r²SCAN run on ZnF2 in P6222 finished: mh* (harmonic average over directions) = 2.037 mₑ
r2SCAN+D3(BJ) run on Mo3WS4Se4 in R3m, Sb substituting for Se (next to 3 Mo), 1 in 8 finished: cell length a = 6.519 angstrom, c-axis length = 18.70 angstrom, ⟨d⟩ from the doped site to its 3 NNs = 2.736 angstrom, relative change in volume per atom = 0.246 %
HSE run on c-boron phosphide(110), 6.4 Å film finished: computed band-gap energy = 1.41 eV; vs observed: bulk BP (F-43m): band gap = 2.0 eV (298 K)
GGA-PBEsol run on Pb5SnS4Se2 in P1 finished: cell length a = 4.206 angstrom, b = 8.420 angstrom, c-axis length = 9.399 angstrom
rVV10 run on trigonal Pt4O4Se3S in P3m1 finished: density = 9.896 g/cc, mean nearest-neighbor separation = 2.293 angstrom, cell length a = 6.978 angstrom, c-axis length = 4.430 angstrom, average nearest-neighbor distance around Se (CN = 3) = 2.439 angstrom, average nearest-neighbor distance around S (CN = 3) = 2.309 angstrom
PBE+D3 run on delta-gallium(II) selenide, isolated sheet, 3 layers finished: computed direct band gap = 1.366 eV; vs observed: GaSe (P63mc): band gap = 2.3 eV (film, 3 layers, 77 K, scanning tunnelling spectroscopy)
GGA-PBE run on Cu3Au-type Ni3Pt finished: cell volume per atom = 12.2 Å^3/atom
GGA-PBE run on monoclinic ordered Ge0.5Si2.5N4 in Pm, S at the N position (SN) (site 1 of 8), 1 in 24 (remark: doubtful: it includes the strain energy of another functional's geometry) finished: ΔE_sub = 5.39 eV
PBE+D3 run on monoclinic BaSeS(010) in Cc, 9.9 Å film (remark: doubtful: it includes the strain energy of another functional's geometry) finished: surface energy σ = 0.66 J/m²
GGA-PBE run on rock-salt HfN in Fm-3m, (110) surface, 14.5 Å film finished: mean nearest-neighbor separation = 2.217 angstrom, film thickness t from the outermost nuclear positions = 12.68 angstrom, minimum atomic pair distance r_min = 2.140 angstrom
GGA-PBEsol run on rhombohedral Al2CS in R3m finished: density of states N(E) averaged over approximately EF ± 0.4 eV = 0.142 states/eV per atom
GGA-PBEsol run on cubic LiAuCuIn(110) in F-43m, 6.6 Å film finished: workfunction = 3.89 eV
r2SCAN+D3(BJ) run on tetragonal CuSnO2 in P4mm, isolated sheet, 2 layers (remark: doubtful) finished: workfunction = 5.37 eV
PW91 run on Pb3S2Se in Immm, neutral Se vacancy, 30-atom cell finished: computed widest band gap in the vicinity of the Fermi level = 0.263 eV, computed highest occupied to lowest unoccupied eigenvalue gap = 0.263 eV
GGA-PBE run on tetragonal Ca3PbF8 in P4/mmm, neutral vacant Ca site (VCa) (site 2 of 2), 24-atom cell, from the pure elements finished: defect formation energy = 10.95 eV
GGA-PBE run on rhombohedral ordered Ge0.25Si0.75 in R-3m, N at the Ge position (NGe), 1 in 8 finished: cell length a = 3.869 angstrom, c-axis length = 37.58 angstrom, ⟨d⟩ from the doped site to its 4 NNs = 2.059 angstrom, relative change in volume per atom = -3.979 %
GGA-PBEsol run on orthorhombic tin(II) sulfide(010) in Pnma, 8.1 Å film finished: surface energy σ = 0.42 J/m²
GGA-PBE run on InAlO3 in R3c, neutral F interstitial, 40-atom cell finished: maximum displacement of a host atom from its unrelaxed position = 0.274 angstrom
DFT-LDA run on tetragonal BaFe2S4(100) in I4/m, 3.6 Å film (remark: doubtful) finished: mean nearest-neighbor separation = 2.243 angstrom, film thickness t from the outermost nuclear positions = 2.911 angstrom, minimum atomic pair distance r_min = 2.083 angstrom
WC run on wurtzite AlSb in P63mc, (11-20) surface, 10.9 Å film (remark: doubtful: it includes the strain energy of another functional's geometry) finished: surface energy σ = 0.59 J/m²
GGA-PBE run on rhombohedral PbSnSSe(11-20) in R3m, 4.3 Å film finished: surface energy σ = 0.13 J/m²
revTPSS run on Hf2Pt5NiSi8 in Pm (remark: doubtful: it includes the strain energy of another functional's geometry) finished: heat of formation = -0.53 eV atom⁻¹
DFT-LDA run on monoclinic manganese phosphorus triselenide in C2/m, isolated sheet, 1 layer (remark: doubtful: it includes the strain energy of another functional's geometry) finished: heat of formation = -0.15 eV atom⁻¹
SevenNet-0 (machine-learned potential) run on Mg3AsBi in Pmm2 finished: maximum zone-centre phonon frequency ω_max of the modelled cell = 256.6 cm-1
PET-OMAD-S (machine-learned potential) run on orthorhombic PbCdTe2(100) in Pmn2_1, 9.1 Å film finished: surface energy σ = 0.19 J/m²
GGA-PBEsol run on Mg2AlIn in P2/m, Zn substituting for Al, 1 in 8 finished: ΔE_sub = -0.04 eV
GGA-PBE run on Fe4CoNi2 in R-3m, (0001) surface, 11.5 Å film finished: computed band-gap energy = 0.00 eV
DFT-LDA run on Zn2SiO4 in I-42d, Ga substituting for Si, 1 in 4 finished: M_tot per cell = 1 μB, largest local magnetic moment (spin contribution) = 0.131 μB
WC run on hexagonal Mo3CrN4 in P-6m2, Cu at the Cr position (CuCr), 1 in 4 finished: density of states N(E) averaged over approximately EF ± 0.4 eV = 0.473 states/eV per atom
SevenNet-0 (machine-learned potential) run on BaSrHfSnO6 in P2/m finished: arithmetic mean of the Voigt and Reuss shear moduli = 84.89 GPa, Hill Young's modulus EH = 214.1 GPa, maximum zone-centre phonon frequency ω_max of the modelled cell = 733.0 cm-1, Poisson's ratio νH in the Hill approximation = 0.261, polycrystalline longitudinal sound velocity = 6.063 km s⁻¹, transverse acoustic velocity vT in polycrystalline form = 3.449 km s⁻¹
GGA-PBE run on hexagonal ordered Si0.5Sn0.5(10-10) in P6_3mc, 11.1 Å film, hydrogen-capped finished: centre-to-centre vertical distance between the film's highest and lowest atoms other than hydrogen = 8.554 angstrom, smallest separation between two non-hydrogen atoms = 2.606 angstrom
LAK run on cubic thorium hexaboride in Pm-3m, La at the Th position (LaTh), 1 in 4 (remark: doubtful: the k-mesh, or the interpolation on it, may be too coarse) finished: density of states N(E) averaged over approximately EF ± 0.4 eV = 0.218 states/eV per atom